Computed values

According to DFT (PBEsol), TaNb$_{5}$Cd$_{3}$Ag (space group Amm2) has a formation enthalpy of 0.10 eV per atom.
At the rVV10 level, ZrRuI$_{6}$ (space group P31m) shows a minimum optical phonon frequency ω$_{min}$ at the Γ point (imaginary modes negative) of 39.35 cm⁻¹.
According to r2SCAN meta-GGA, BiTaO$_{4}$ (space group C2/c) has an atomic volume of 13.2 Å³ per atom. In the lab, BiTaO4 (Pnna) shows a volume of 13.72 Å³/atom (diffraction).
At the DFT (PBEsol) level, Si2GeP4 (space group Imma) shows a formation enthalpy of 0.06 eV per atom.